First-principles data

r2SCAN+rVV10 run on AsCsO8S2 (space group P1) finished: density = 3.62 g/cm³, energy above competing phases = 11 meV/atom, cohesive energy = 4.28 eV/atom
r2SCAN+rVV10 run on ClNO2Rb2 (space group Amm2) finished: magnetic moment = 0.0 μB/atom
r2SCAN run on Y6RuGa (space group P21/m) finished: spin polarisation of the current, negative for the minority spin = 22 %, lowest plasma frequency of any direction = 1.31 eV, highest plasma frequency of any direction = 1.56 eV, resistivity times mean free path = 45.0 10⁻¹⁶ Ω m², resistivity times mean free path, along the best axis = 40.6 10⁻¹⁶ Ω m², resistivity times mean free path, along the worst axis = 52.8 10⁻¹⁶ Ω m²
r2SCAN run on Pd2SrTl3 (space group P6/mmm) finished: magnetic moment = 0.0 μB/atom
r2SCAN run on SrPbO2 (space group R-3m) (remark: without LO-TO splitting) finished: highest zone-center phonon = 412 cm-1
G0W0 from r2SCAN run on antiperovskite AuORb3 (space group Pm-3m), start: r²SCAN finished: least direct gap by G0W0 from r2SCAN = 0.94 eV
HSE06 run on stibnite Sb2S3 (space group Pnma) finished: calculated least direct gap = 1.96 eV, calculated band gap with spin-orbit coupling = 1.77 eV [measured: smallest direct gap = 1.72 eV (single crystal, optical absorption), band gap = 1.72 eV (stibnite)]
LDA run on BiIn (space group P4/nmm) finished: volume = 28 Å³/atom [measured: volume = 29.88 Å³/atom (diffraction)]
HSE06 run on CeO6Zr2 (space group Immm) finished: calculated least direct gap = 3.85 eV
PBEsol, for one domain at 0 K run on Ga2O3 (space group Cc) finished: size of the longitudinal piezoelectric coefficient d along c = 8.9 pC/N
r2SCAN run on B-V2O5 (space group C2/c) finished: hole mass in the heaviest direction = 4.32 mₑ, holes' distance to the next band at their edge = 0.48 eV, electrons' least distance to the next band, among the states near their edge = 0.16 eV, holes' least distance to the next band, among the states near their edge = 0.18 eV, complexity factor of the electrons = 3.9
r2SCAN run on AsCaHgSbSr (space group Cmc2_1) finished: formation energy = -1.0 eV/atom
r2SCAN run on P2V (space group C2/m) finished: formation energy = -0.7 eV/atom
DD-r2SCANH with spin-orbit coupling run on AgCl5Cs2Pb (space group Ima2) finished: excess of the least direct gap over the band gap by DD-r2SCANH = 0.00 eV
r2SCAN+rVV10 run on AlCl4Li (space group Pc) finished: calculated least direct gap = 6.46 eV
HSE06 run on KGeAs (space group P63mc) finished: calculated least direct gap = 0.94 eV